DFT results

Experiment gives Al6 Fe6 Ho1 (alloy, I4/mmm) a saturation moment per atom of 0 μB (4.2 K, magnetization).
Task: estimate the DFT (r2SCAN) result for Al6 Fe6 Ho1 (Immm) (remark: 4f moments left out; the magnetic order is undecided).
Answer: total magnetic moment per atom 0.93 μB per atom

Q: What does DFT (r2SCAN) give for H3 Li1 Pd1 (Pm-3m)?
A: The total magnetic moment per atom is 0.00 μB per atom.

Q: What does DFT (r2SCAN) give for C54 TiSi2?
A: The total magnetic moment per atom is 0.00 μB per atom.

Task: estimate the DFT (r2SCAN) result for Nb7 Zr1 (R-3m).
Answer: total magnetic moment per atom 0.00 μB per atom

Q: What does r2SCAN+U give for NiSiO3 (C2/c)?
A: The total magnetic moment per atom is 0.00 μB per atom.

Task: estimate the r2SCAN+U result for YMn3Al4O12 (Im-3).
Answer: total magnetic moment per atom 0.00 μB per atom

Task: estimate the DFT (r2SCAN) result for RbCuMnSe2 (I-4m2).
Answer: total magnetic moment per atom 0.00 μB per atom

Q: What does DFT (r2SCAN) give for Mn6Ni16P7 (Fm-3m)?
A: The total magnetic moment per atom is 0.00 μB per atom.

Q: What does DFT (r2SCAN) give for Cu1 In1 S5 Zn3 (P1)?
A: The total magnetic moment per atom is 0.00 μB per atom.

Task: estimate the DFT (r2SCAN) result for ordered PbTe0.5Se0.5 (R-3m).
Answer: total magnetic moment per atom 0.00 μB per atom

Q: What does DFT (r2SCAN) give for Li2AgF4 (C2/c)?
A: The total magnetic moment per atom is 0.00 μB per atom.

Task: estimate the HSEsol result for La2SnSe5 (Pbam).
Answer: total magnetic moment per atom 0.00 μB per atom

Q: What does DFT (r2SCAN) give for hexagonal GaP?
A: The total magnetic moment per atom is 0.00 μB per atom.

Task: estimate the DFT (r2SCAN) result for 2H delafossite AgAlO2.
Answer: total magnetic moment per atom 0.00 μB per atom

Task: estimate the DFT (r2SCAN) result for Cu2GeTe2Se (Cc).
Answer: total magnetic moment per atom 0.00 μB per atom

Q: What does DFT (r2SCAN) give for Co1 Si2 Th3 (Pnma)?
A: The total magnetic moment per atom is 0.17 μB per atom.

Q: What does DFT (r2SCAN) give for ZrNbC2 (R-3m)?
A: The total magnetic moment per atom is 0.00 μB per atom.

Q: What does DFT (r2SCAN) give for B4 Cr3 Ta2 (P2_1/c)?
A: The total magnetic moment per atom is 0.00 μB per atom.

Task: estimate the DFT (r2SCAN) result for Co1 Cs1 K2 O2 (I4/mmm).
Answer: total magnetic moment per atom 0.00 μB per atom

Task: estimate the r2SCAN+rVV10 result for P1 Si1 (C2/m).
Answer: total magnetic moment per atom 0.00 μB per atom

Task: estimate the DFT (r2SCAN) result for B2 C4 Ca1 (Amm2).
Answer: total magnetic moment per atom 0.00 μB per atom

Q: What does DFT (r2SCAN) give for Nb3 Pd1 S6 (P6_322) (remark: the magnetic order is undecided)?
A: The total magnetic moment per atom is 0.00 μB per atom.

Task: estimate the DFT (r2SCAN) result for Ge1 O6 Rb2 Te1 (R3).
Answer: total magnetic moment per atom 0.00 μB per atom

Task: estimate the DFT (r2SCAN) result for CuPt-ordered GaAs0.5P0.5.
Answer: total magnetic moment per atom 0.00 μB per atom

Task: estimate the DFT (r2SCAN) result for Fe1 Mo1 O4 (P-1).
Answer: total magnetic moment per atom 0.67 μB per atom

Q: What does DFT (r2SCAN) give for In1 Mn2 Ti3 (P4/mmm)?
A: The total magnetic moment per atom is 0.00 μB per atom.

Q: What does r2SCAN+rVV10 give for N2 Si1 Sr1 (P2_1/c)?
A: The total magnetic moment per atom is 0.00 μB per atom.

Task: estimate the DFT (r2SCAN) result for Au1 In1 Se2 (I-42m).
Answer: total magnetic moment per atom 0.00 μB per atom

Q: What does DFT (r2SCAN) give for Ga3 Sb4 Zn1 (I-42m)?
A: The total magnetic moment per atom is 0.00 μB per atom.

Task: estimate the DFT (r2SCAN) result for half-Heusler MgPtSb.
Answer: total magnetic moment per atom 0.00 μB per atom

Task: estimate the DFT (r2SCAN) result for Ga5 Rh6 (I4/mmm).
Answer: total magnetic moment per atom 0.00 μB per atom

Task: estimate the DFT (r2SCAN) result for Zn2PI (I-42d).
Answer: total magnetic moment per atom 0.00 μB per atom